DFT results

* monoclinic Sr<sub>3</sub>Nb<sub>2</sub>S<sub>7</sub> (C2/m, #12): r2SCAN calculated band gap 0.0 eV
* monoclinic MgMo<sub>4</sub>Al (C2/m, #12), ε<sub>biax</sub> = +2.4% in the (001) plane, all other strains zero: PBE+SOC density of states N(E) averaged over approximately E<sub>F</sub> ± 0.2 eV 0.759 states/eV per atom
* tetragonal RbCu<sub>4</sub>S<sub>3</sub> (P4/mmm, #123), +3.6% shear deformation between [110] and [001]: PBE calculated band gap 0.0 eV
* tetragonal Ca<sub>2</sub>WTeO<sub>8</sub> (I-4, #82), ε<sub>biax</sub> = -3% in the (100) plane: PBEsol electron band mass 0.97 mₑ
* Sc4O3S3 (P2/m), at 4 GPa: SevenNet-0 (machine-learned potential) cell volume per atom 15 Å^3/atom
* orthorhombic ordered Sn<sub>0.5</sub>Si<sub>0.5</sub>O<sub>2</sub> (Cmmm, #65): r2SCAN length of lattice vector a 6.254 Å, b 6.426 Å, c 2.950 Å, crystal density 5.904 g/cc, average nearest-neighbor distance ⟨d<sub>NN</sub>⟩ 1.834 Å
* BiSc3N4 (C2/m): PBEsol (remark: without LO-TO splitting) highest-frequency Γ mode without LO–TO splitting 582 cm⁻¹
* ScInAl2O6 (P-3m1), +2% uniaxial strain along [11-20], other dimensions held: PBEsol average nearest-neighbor distance ⟨d<sub>NN</sub>⟩ 1.930 Å, shortest Al–neighbor distance in the first coordination shell 1.863 Å, longest Al bond length in the first coordination shell 1.894 Å
* CdI2-type MgI2 (P-3m1), +2.4% biaxial strain in the (0001) plane: PBE+D3(BJ) electron band mass 0.48 mₑ
* HfSnSSe3 (P3m1), at 4.5 GPa: PET-OMat-S+D3(BJ) (machine-learned potential) lowest zone-center optical phonon frequency (negative if imaginary) 40.17 cm⁻¹
* WMo2CrN4 (P-3m1): SevenNet-0 (machine-learned potential) bulk modulus B<sub>0</sub> 313 GPa
* chalcopyrite LiInTe<sub>2</sub> (I-42d, #122), ε<sub>biax</sub> = +1.5% in the (001) plane: SevenNet-l3i5 (machine-learned potential) lowest zone-center optical phonon frequency (negative if imaginary) 39.78 cm⁻¹
* tetragonal Pb<sub>5</sub>S<sub>2</sub>Se<sub>2</sub>Te (I-4m2, #119): r2SCAN calculated lowest direct band-gap energy E<sub>dir</sub> 0.758 eV
* trigonal HfMoSi<sub>2</sub>C<sub>4</sub> (P3m1, #156), ε<sub>biax</sub> = -1% in the (0001) plane: PBE energy relative to the unstrained structure 3.009 meV atom⁻¹, average in-plane stress (σ<sub>xx</sub> + σ<sub>yy</sub>)/2 (tensile > 0) -3.861 GPa
* trigonal In<sub>2</sub>Ga<sub>6</sub>Se<sub>5</sub>S<sub>3</sub> (P3m1, #156), ε<sub>biax</sub> = -2.25% in the (0001) plane, all other strains zero: HSE06@PBE calculated band gap 1.8 eV
* tetragonal Ba<sub>2</sub>TiSnO<sub>6</sub> (P4/mmm, #123), uniaxially strained by +1% along [001]: HSE06 calculated lowest direct band-gap energy E<sub>dir</sub> 4.323 eV
* orthorhombic NbWO<sub>4</sub> (Cmmm, #65): PBEsol cell volume per atom 11 Å^3/atom
* monoclinic Ta<sub>3</sub>Si<sub>3</sub>C<sub>5</sub> (Cm, #8): PET-OMat-S (machine-learned potential) E<sub>form</sub> 0.1 eV atom⁻¹
* ZnAl2S2Se2 (Cmm2): r2SCAN (remark: doubtful: it includes the strain energy of another functional's geometry) E<sub>form</sub> -1.1 eV atom⁻¹
* tetragonal Sc<sub>5</sub>GaN<sub>6</sub> (P4/mmm, #123), ε<sub>biax</sub> = +2% in the (001) plane: MACE-MPA-0+D3(BJ) (machine-learned potential) cell volume per atom 11 Å^3/atom
* C15 NaAu<sub>2</sub>, ε<sub>biax</sub> = -1.5% in the (001) plane, all other strains zero: r2SCAN DOS at the Fermi level 0.219 states/eV per atom, energy relative to the unstrained structure 5.391 meV atom⁻¹, average in-plane stress (σ<sub>xx</sub> + σ<sub>yy</sub>)/2 (tensile > 0) -2.991 GPa
* L10 FePt (P4/mmm), at 1.5 GPa: r2SCAN net magnetic moment μ 1.8 μB/atom [lab value: FePt (P4/mmm) at ambient pressure: net moment 1.7 μB/atom]
* trigonal ordered VS<sub>1.5</sub>Se<sub>0.5</sub> (P3m1, #156): r2SCAN net magnetic moment μ 0.3 μB/atom
* monoclinic TaNbCN (Pm, #6): r2SCAN+rVV10 (remark: doubtful: it includes the strain energy of another functional's geometry) E<sub>form</sub> -0.5 eV atom⁻¹
* In5Ga3Te8 (C2): PBEsol E<sub>form</sub> -0.2 eV atom⁻¹
* BiTeI, 2D sheet: PBE lowest zone-center optical phonon frequency (negative if imaginary) 59.17 cm⁻¹
* orthorhombic La<sub>2</sub>Co<sub>2</sub>Sn (Cmce, #64): PBE net magnetic moment μ 0.0 μB/atom
* orthorhombic MnFe<sub>2</sub>Co<sub>2</sub> (Fmmm, #69), ε<sub>biax</sub> = -3% in the (001) plane: PBEsol density of states N(E) averaged over approximately E<sub>F</sub> ± 0.2 eV 1.349 states/eV per atom, spin polarization ratio near the Fermi energy -17.40 %, largest local spin magnetic moment μ<sub>spin</sub> 2.249 μB
* rhombohedral BiSb<sub>7</sub> (R3m, #160): PBE bulk modulus B<sub>0</sub> 34 GPa
* monoclinic MgMnGeO<sub>5</sub> (C2/c, #15): r2SCAN calculated E<sub>g</sub> sampled on the k-grid (possibly larger than the full-zone gap, set to 0 when less than 0.1 eV) 1.31 eV
* orthorhombic ReCrO<sub>4</sub> (Immm, #71), uniaxially strained by +1.5% along [001]: MACE-MPA-0 (machine-learned potential) energy relative to the unstrained structure 2.122 meV atom⁻¹, uniaxial stress σ (positive in tension) 4.110 GPa
* monoclinic ordered Ge<sub>0.5</sub>Si<sub>0.5</sub>O<sub>2</sub> (P2<sub>1</sub>, #4), uniaxially strained by +0.8% along [001]: RPBE+D3 electron band mass 0.64 mₑ